Computed values

compound & space group & theory & result & experimental value \\
\hline
LuCo$_{3}$ & R$\bar{3}$m & DFT-PBE & Co spin moment 1.53 Bohr magnetons & - \\
orthorhombic perovskite SrZrO$_{3}$ & Pnma & PBE0 & average volume per atom 13.8 Å³ per atom & volume = 13.79 Å³/atom (diffraction) \\
Heusler Ni$_{2}$MnSn & - & DFT-PBEsol & cell length a 5.961 Å & a = 6.059 Å (D0_3) \\
Ta$_{5}$Ge$_{3}$ & I4/mcm & rVV10 & average volume per atom 17.1 Å³ per atom & - \\
AsSeI & P21/c & HSE06+D3 & calculated band gap 1.92 eV & - \\
eta-AuSn4 & Ccce & rVV10 & average volume per atom 27.2 Å³ per atom & AuSn4 (Aea2): volume = 24.84 Å³/atom (diffraction) \\
hexagonal WC & P$\bar{6}$m2 & r2SCANh & compression modulus 418 GPa & bulk modulus = 411.8 GPa (powder, synchrotron XRD in a diamond anvil cell to 50 GPa) \\
Ba2YGaTe5 & Cmc21 & DFT-HSE06 & calculated band gap 1.16 eV & band gap = 1.08 eV (powder, diffuse reflectance) \\
Bi2Ge3O9 & P63/m & BEEF-vdW & E$_{form}$ -1.52 eV/atom & - \\
KAg$_{2}$SbS$_{3}$ & P$\bar{1}$ & vdW-DF2 & average volume per atom 27.9 Å³ per atom & volume = 24.70 Å³/atom (293 K, diffraction) \\
rock-salt YbS & Fm-3m & BEEF-vdW & average volume per atom 22.8 Å³ per atom & volume = 22.87 Å³/atom (diffraction) \\
rock-salt AgBr & Fm-3m & vdW-DF3-opt2 & longitudinal sound speed 3.06 km/s; S-wave velocity V$_{S}$ 1.25 km/s; T$_{D}$ 143 K & longitudinal speed of sound = 3.06 km/s (low temperature, LA phonon velocity near zone centre), Debye temperature = 144 K \\